Simulation summary

* silver zinc indium telluride (AgZn₂InTe₄) (space group I4̄), (100) facet: r²SCAN+rVV10 surface formation energy 0.66 J/m²
* intermetallic CaZnBi₂ (space group P4/nmm): r²SCAN+rVV10 crystal density 8.03 g/cm^3, energy of cohesion 2.71 eV/atom, electronic DOS g(E_F) 0.17 per eV per atom
* cubic nickel diphosphide(201) surface, NSP calculation: r²SCAN surface formation energy 1.50 J/m²
* intermetallic Ba₃Ir₄In₄ (space group I4̄3m), compare: mixture: LDA volume V calculated within the local density approximation (LDA) 24.58 Å³ per atom, LDA formation energy -0.341 eV/atom
* CuGeAsSe (space group Pmn2₁), neutral vacancy on the Cu sublattice: r²SCAN ΔM_tot per vacancy 0.00 Bohr magnetons
* Cu2GeTeS2 (space group Cc): r²SCAN+rVV10 magnetic moment 0.00 μ_B/atom
* InSe (indium monoselenide) (space group I4/mcm): r²SCAN+rVV10 formation enthalpy -0.56 eV/atom [expt.: InSe (phase not stated): formation enthalpy -28 kcal/mol, or -0.607 eV/atom (298 K)]
* barium zinc oxide (Ba₃ZnO₄) (space group Pnma): an optimally tuned hybrid with spin-orbit coupling theoretical bandgap 4.97 eV
* lead titanium oxide (PbTiO₄) (space group I4₁md): r²SCAN+rVV10 crystal density 7.33 g/cm^3, E_hull (compound itself excluded from the hull) 73 meV/atom, energy of cohesion 5.37 eV/atom
* LaMg3Sb3 (space group R-3), (11-23) surface: r²SCAN H₂O adsorption energy ΔE_ads in the molecular state from r2SCAN -0.87 eV
* Na₄Ge₂Te₅ (space group P1̄): r²SCAN+rVV10 volume 30.5 Å³ per atom [expt.: volume 31.18 Å³/atom (diffraction)]
* IrTe2 (space group P-3m1): r²SCAN+D4 formation enthalpy -0.31 eV/atom
* Mg₃AuAl₄(HPO₄)₄(PO₄)₄·8H₂O (space group P1): r²SCAN formation enthalpy -2.01 eV/atom
* Sr7CoMn4Sb4O24 (space group P1): HSE06 formation enthalpy -2.16 eV/atom
* BaFe₂O(PO₄)₂ (space group Pnma): r²SCAN+U crystal density 3.99 g/cm^3, E_hull (compound itself excluded from the hull) 24 meV/atom
* MgVSi₂O₆ (space group C2/c): r²SCAN+U bulk modulus K 127 GPa